Simulation summary

| Crystal | Symmetry | Case | Theory | Remark | Result | experimental value |
|---|---|---|---|---|---|---|
| Ca2AuBi | Immm | - | vdW-DF3-opt2 | - | mean atomic volume 26.5 Å³/atom | - |
| Ta2WTi | Fm-3m | - | PBEsol | - | E_form -0.02 eV per atom | - |
| 3C-silicon carbide | - | under biaxial strain of +0.5% in the (111) plane | EDIP (force field) | - | mean atomic volume 10.5 Å³/atom | unstrained SiC (F-43m): volume 10.35 Å³/atom (diffraction) |
| FrRbSe2S2 | C2/m | - | HSE06 | - | calculated band gap 0.00 eV | - |
| Ta3Mo2 | R-3m | - | r²SCAN | - | lowest zone-center optical phonon frequency (negative if imaginary) 139.1 1/cm | - |
| ZrRuFeSn | F-43m | under uniaxial strain of +2.4% in the [110] direction | PBEsol | - | mean atomic volume 15.7 Å³/atom | - |
| cubic Laves phase TaCr2 | - | under uniaxial strain of +2% in the [111] direction | PBEsol | - | density of states N(E) averaged over approximately E_F ± 0.2 eV 1.007 states/eV per atom; E(ε) − E(0) 3.979 meV/atom; tension-positive uniaxial stress 4.908 GPa | - |
| ordered In0.6Ga0.4As0.8Sb0.2 | R3m | - | r²SCAN | doubtful | c-axis lattice thermal conductivity at 300 K 5.960 W/(m K) | - |
| CaMgAgEu | F-43m | - | r²SCAN | not the ground state | B_0 30 GPa | - |
| LiYS2 | P-3m1 | - | sX-LDA | - | electron effective mass 0.56 m₀ | - |
| ordered CaSn0.5Ge0.5As2 | I-4 | - | PBEsol | - | hole effective mass (harmonic mean over directions) 0.196 m₀ | - |
| CdNbCu4 | F-43m | - | PET-OMat-S (machine-learned potential) | - | longitudinal sound velocity v_l (polycrystalline) 4.594 km s⁻¹; v_t (polycrystal) 2.284 km s⁻¹; Debye temperature from elastic constants 315.6 K | - |
| Na2LiRhH6 | P-3m1 | under biaxial strain of +1.6% in the (0001) plane | AM05 | - | calculated band gap 3.03 eV | - |
| spinel magnesium orthogermanate | - | under uniaxial strain of +1.5% in the [001] direction | HSE06 | - | calculated minimum direct energy gap 5.196 eV; E(ε) − E(0) 1.552 meV/atom; tension-positive uniaxial stress 3.305 GPa | Mg2GeO4 (spinel, Fd-3m): optical gap 5.1 eV (film, spectroscopic ellipsometry) |
| RbPN2 | Fd-3m | - | GAM | - | E_form -0.31 eV per atom | - |
| CsRb2AuC4N4 | Cc | - | HSE06 | - | mean atomic volume 24.3 Å³/atom | - |
| ordered In0.75Ga0.25P0.75As0.25 | R3m | - | SevenNet-0 (machine-learned potential) | - | E_form -0.24 eV per atom | - |
| Pd3CuNi2In6 | R-3 | same cell size and shape as Pd3CuAu2In6 | SevenNet-l3i5 (machine-learned potential) | without LO-TO splitting | top zone-centre optical mode 170 1/cm | - |
| BaZn2SiSn | I4mm | - | r2SCAN+SOC | - | E_form -0.37 eV per atom | - |
| BaCa2SrNb2O9 | P-3m1 | - | PBEsol | - | mean electronic dielectric constant ε_∞ 4.004; isotropically averaged refractive index n(λ → ∞) 2.001; double refraction (n_e − n_o) -0.200 | - |
| K5H4Br | Immm | - | PBEsol | - | B_0 14 GPa | - |
| K2AlH5 | P4/mmm | - | HSE12 | - | mean atomic volume 15.4 Å³/atom | - |
| InGa2BAs2P2 | Cm | - | PET-OMat-S (machine-learned potential) | - | mean atomic volume 21.0 Å³/atom | - |
| ordered ReS0.5Se0.5Te | P3m1 | - | PBEsol | - | calculated band gap 0.00 eV | - |